Ni2TiZrSi2 (space group P-4m2, #115) / DFT (PBEsol) (remark: without LO-TO splitting) / top zone-centre optical mode: 383 cm^-1
ZnGaInO4 (space group R3m, #160), -3% biaxial strain in the (11-20) plane / GAM / CBM effective mass: 0.20 m₀ [measured: unstrained ZnGaInO4 (amorphous): electron mass 0.34 m_e]
C5H10N2NiO8 (space group P-1) / PBEsol+DMFT / maximum dynamically screened moment of a d shell in the paramagnetic state: 1.863 μB / max. instantaneous d moment: 1.901 μB
α-Ga2O3 (space group R-3c), -1.2% biaxial strain in the (10-10) plane / DFT (PBEsol) / CBM effective mass: 0.23 m₀ [measured: Ga2O3 (alpha (corundum, rhombohedral), R-3c): electron mass 0.316 m_e (film, along c, infrared ellipsometry)]
C4H5F2NO2 (space group P21/c), at 1.5 GPa / HSE06+D3(BJ) / calculated bandgap energy: 7.23 eV
Ag3LiNa2C6 (space group R32, #155) / PET-OMat-S+D3(BJ) (machine-learned potential) / E_f: 0.47 eV/atom
NiFeSi (space group P63/mmc, #194) / hybrid DFT (HSE06) / density of states within about 0.2 eV of the Fermi energy: 0.283 states/eV per atom / spin polarization near E_F: -40.57 % / maximum site-projected spin moment: 3.186 μB
Ga2NbV2 (space group P4/mbm, #127), -1.6% uniaxial strain along [110] / DFT (PBEsol) / V/N: 14.5 Å³ per atom
Pd5Ni4 (space group Immm), spins ferromagnetic / rMS-RPBEl / density of states within about 0.4 eV of the Fermi energy: 0.900 states/eV per atom / spin polarization near E_F: -60.43 % / maximum site-projected spin moment: 1.015 μB
Ga2TeSe (space group P-6m2, #187) / MACE-MPA-0+D3(BJ) (machine-learned potential) / E_f: -0.44 eV/atom
In2Y2La2O (space group I4/mmm, #139) / DFT (PBEsol) / V/N: 26.4 Å³ per atom
GeSnC (space group Ima2, #46) / DFT (LDA) / V/N: 17.1 Å³ per atom
SnCuPd2 (space group Pmmn, #59) / DFT (r2SCAN) / length of lattice vector a: 4.577 Å / lattice parameter b: 5.749 Å / cell length c: 4.681 Å / calculated density: 10.65 g cm⁻³ / average nearest-neighbor distance: 2.731 Å [measured: SnCuPd2 (cabriite, Pmmm): density 10.7 g/cm³ (calculated from measured cell, X-ray)]
CuPt7 (space group Fm-3m, #225), +1% biaxial strain in the (001) plane / GFN1-xTB (tight binding) / V/N: 16.9 Å³ per atom [measured: unstrained CuPt7 (Fm-3m): volume 14.77 Å³/atom (diffraction)]
K2TeO4 (space group I4/mmm, #139), on the lattice of Rb2TeO4 / DFT (r2SCAN) / CBM effective mass: 0.61 m₀
half-Heusler PbPtZr / GLLB-SC / harmonic average of the effective mass of holes over crystal directions: 0.309 m₀
Cu4MgP2 (space group R-3m, #166), +1% uniaxial strain along [11-20] / SevenNet-0 (machine-learned potential) / ΔE vs. the undeformed cell: 0.114 meV per atom / applied uniaxial stress (σ > 0 for tension): 0.304 GPa
PdRhSrO6 (space group P312, #149) / DFT (r2SCAN) / density of states within about 0.2 eV of the Fermi energy: 0.097 states/eV per atom / spin polarization near E_F: -76.39 % / maximum site-projected spin moment: 1.262 μB
Nb2GaAl3 (space group R-3m) / DFT (PBEsol) / E_f: -0.27 eV/atom
PbGaZn4Ag2Ba2 (space group C2, #5), -2.4% uniaxial strain along [010], other dimensions held / DFT (PBEsol) / calculated bandgap energy: 0.00 eV
CsGeN (space group P4/nmm, #129) / PET-MAD-S 1.6+D3(BJ) (machine-learned potential) (remark: without LO-TO splitting) / top zone-centre optical mode: 979 cm^-1
CoMnB2 (space group Pmc21, #26), at 8 GPa / DFT (PBEsol) / longest Co–X distance (X = first-shell neighbor): 2.118 Å / volume change: -2.486 %
PdPtNi6 (space group Fm-3m, #225) / EAM (force field) / v_L (polycrystal): 4.966 km/s / transverse sound velocity v_t of the polycrystalline aggregate: 2.433 km/s / Debye temperature from elastic constants: 358.6 K
TiCo4Ir (space group F-43m) / rev-vdW-DF2 / E_f: -0.24 eV/atom
HgPb2O2Cl2 (space group C2/m, #12) / hybrid DFT (HSE06) / E_f: -1.01 eV/atom
MgCN2 (space group R-3m) / evGW0@r2SCAN / calculated minimum direct energy gap: 6.969 eV
GeSe2 (space group P63/mmc, #194) / r2SCAN+rVV10 / V/N: 21.5 Å³ per atom
InAlAg2STe3 (space group P1, #1) / MACE-MPA-0 (machine-learned potential) (remark: without LO-TO splitting) / top zone-centre optical mode: 361 cm^-1
PtNi2IrSc2 (space group P1, #1) / PET-OMat-S (machine-learned potential) / energy relative to the C2/m ordering: 16.71 meV per atom
Ru4Nb3Ge4 (space group Immm, #71) / N12 / density of states within about 0.4 eV of the Fermi energy: 0.731 states/eV per atom
Al2S3 (space group Cm, #8) / DFT (r2SCAN) (remark: doubtful) / harmonic average of the effective mass of holes over crystal directions: 1.173 m₀
ZnMg3SeS2Te (space group Pmm2, #25), Pmm2 order with 29% unlike pairs / PET-OMat-S (machine-learned potential) / configurational energy relative to the ordered Pmm2 structure containing 57% unlike pairs: -2.561 meV per atom